First-principles data

Task: estimate the PET-OMAD-S (machine-learned potential) result for Au2In2Te3S (space group C2).
Answer: lowest zone-centre optic mode frequency (negative when imaginary) 20.61 cm⁻¹

Q: What does hybrid DFT (HSE06) give for Hf5Ni4Ge (hafnium nickel germanide) (space group P4/mmm) (remark: doubtful: it includes the strain energy of another functional's geometry)?
A: The formation energy per atom is -0.34 eV per atom.

Q: What does rVV10 give for C7H10N2O2 (space group P-1) (6 GPa) (remark: doubtful: the cell isn't fully relaxed)?
A: The computed minimum direct energy gap is 3.940 eV.

Task: estimate the DFT (PBEsol) result for K4Cu2AsSb (space group Amm2) (under uniaxial strain of -2% in the [100] direction).
Answer: V/N 29.1 Å3/atom

Task: estimate the DFT (PBEsol) result for Fe9Al2Ge (iron aluminum germanide) (space group P-3m1).
Answer: V/N 11.6 Å3/atom

Task: estimate the DFT (LDA) result for intermetallic HfCdGa2 (space group P4/mmm) (constrained to the HfZnGa2 lattice).
Answer: computed band gap 0.00 eV

Task: estimate the optPBE-vdW result for PbSn2Se3 (lead tin selenide) (space group Immm) ((001) biaxial strain, ε = +0.75%).
Answer: V/N 29.3 Å3/atom

Q: What does hybrid DFT (HSE06) give for Cs2SnBr4I2 (space group I4/mmm) (constrained to the Cs2SnCl4I2 lattice)?
A: The computed band gap is 1.69 eV.
Experimentally, Cs2SnBr4I2 (alloy, Fm-3m) has a band gap of 1.63 eV (film, from diffuse reflectance spectra).

Task: estimate the HSE12s result for CrSbO4 (space group Cmmm).
Answer: net magnetization 0.50 μB/atom

Task: estimate the DFT (r2SCAN) result for zinc-blende MgS.
Answer: average ε∞ 3.761, mean long-wavelength refractive index 1.939 and birefringence (ne − no) 0.000
Experimentally, MgS (B1, Fm-3m) has a refractive index of 2.271 (at 589 nm). Experimentally, MgS (rock salt, Fm-3m) has an electronic permittivity of 5.1.

Q: What does hybrid DFT (HSE06) give for LaAlSe2 (space group Cm)?
A: The cell parameter a is 8.416 Å, the cell length b is 8.464 Å, the c-axis length is 5.944 Å, the density is 5.435 g/cm^3, the avg. NN distance rNN is 2.628 Å and the β (conventional cell) is 110.8 deg.

Q: What does DFT (PBEsol) give for HfCu2Zn (space group P4/mmm) (on the lattice of TiCu2Zn)?
A: The average DOS within approximately ±0.2 eV of the Fermi level is 0.529 states/eV per atom, the average Fermi velocity is 6.484 10⁵ m/s, the Voigt–Reuss–Hill shear modulus is 58.30 GPa, the Young's modulus (Voigt–Reuss–Hill average) is 158.7 GPa, the elastic stiffness c11 is 229.1 GPa and the elastic stiffness c12 is 160.0 GPa.

Task: estimate the PET-OMat-S (machine-learned potential) result for RuRhCo (space group P3m1) (remark: without LO-TO splitting).
Answer: highest phonon wavenumber at q = 0 (without LO–TO splitting) 261 cm⁻¹

Task: estimate the WC result for Lu3AlTe6 (lutetium aluminum telluride) (space group R-3).
Answer: computed band gap 0.43 eV

Q: What does DFT (PBEsol) give for AuGa4Sb (gold gallium antimonide) (space group R-3m)?
A: The lowest zone-centre optic mode frequency (negative when imaginary) is 16.83 cm⁻¹.

Task: estimate the DFT (r2SCAN) result for MgP4O8 (space group P-1).
Answer: 50th-percentile optical transition energy 7.233 eV